DFT results

[MACE-MPA-0 (machine-learned potential)] Fe5Pd (P-3m1): formation energy = 0.12 eV per atom
[LDA] L21 FeCo₂Ge: formation energy = -0.17 eV per atom [lab value: formation enthalpy = -46 kJ/mol (give or take 0.022, at 298 K, by direct synthesis calorimetry)]
[SevenNet-0 (machine-learned potential)] monoclinic Mg₃CdZn₂Te₆ (Pm): formation energy = -0.69 eV per atom
[LDA] trigonal ZrNbS₃Te (P3m1) (remark: doubtful: it includes the strain energy of another functional's geometry): formation energy = -1.16 eV per atom
[PBE] Li6MnCl8 (Fm-3m): formation energy = -1.70 eV per atom
[PET-OMAD-S (machine-learned potential)] delta-MoN (P6₃mc) (remark: doubtful: it includes the strain energy of another functional's geometry): formation energy = -0.63 eV per atom [lab value: MoN (phase not stated): formation enthalpy = -70 kJ/mol, or -0.363 eV/atom]
[PBEsol] tetragonal LaYTi₂O₆ (P4/mmm) (remark: doubtful: it includes the strain energy of another functional's geometry): formation energy = -3.20 eV per atom
[PBE] trigonal InFe₂GaO₆ (P3̄m1): formation energy = -1.36 eV per atom
[PBEsol] tetragonal NiNb₂O₆ (P4₂/mnm): formation energy = -2.30 eV per atom
[PBE+D3] trigonal Li₂H (P3̄m1): formation energy = -0.27 eV per atom
[PBE+D4] rhombohedral As₂Te₂S (R3m): formation energy = -0.05 eV per atom
[LDA] trigonal Ga₃AlN₃P (P3m1): formation energy = -0.62 eV per atom
[PET-OMAD-S (machine-learned potential)] trigonal YScAlN₃ (P3m1): formation energy = -1.64 eV per atom
[PBEsol] cubic Cs₂CdPbBr₆ (Fm3̄m): formation energy = -1.39 eV per atom
[PET-MAD-S 1.6+D3(BJ) (machine-learned potential)] monoclinic In₃Ga₃N₄Sb₂ (Cm): formation energy = -0.08 eV per atom
[PBE] AgLiNb2O6 (R3): formation energy = -2.20 eV per atom
[LDA] CoHg5O6 (P3m1) (remark: doubtful: it includes the strain energy of another functional's geometry): formation energy = -0.41 eV per atom
[MACE-MPA-0 (machine-learned potential)] monoclinic Sc₃Al₂InN₆ (C2/m): formation energy = -1.22 eV per atom
[SevenNet-l3i5 (machine-learned potential)] tetragonal Sr₂NbZrO₆ (P4/mmm): formation energy = -2.95 eV per atom
[WC] tetragonal InLiO (P4/mmm): formation energy = -1.14 eV per atom
[r²SCAN+rVV10] trigonal H₂NiO₂ (P3m1) (remark: not the ground state): formation energy = -0.89 eV per atom [lab value: H2NiO2 (α): formation enthalpy = -529.7 kJ/mol, or -1.098 eV/atom (298 K)]
[SevenNet-0 (machine-learned potential)] Mo3Sb7 (Im-3m): formation energy = -0.08 eV per atom
[MACE-MPA-0 (machine-learned potential)] orthorhombic KLaHf₂O₆ (Amm2), relaxed from orthorhombic Amm2: formation energy = -3.45 eV per atom
[PBEsol] tetragonal HgSiSb₂ (P4/mmm): formation energy = 0.25 eV per atom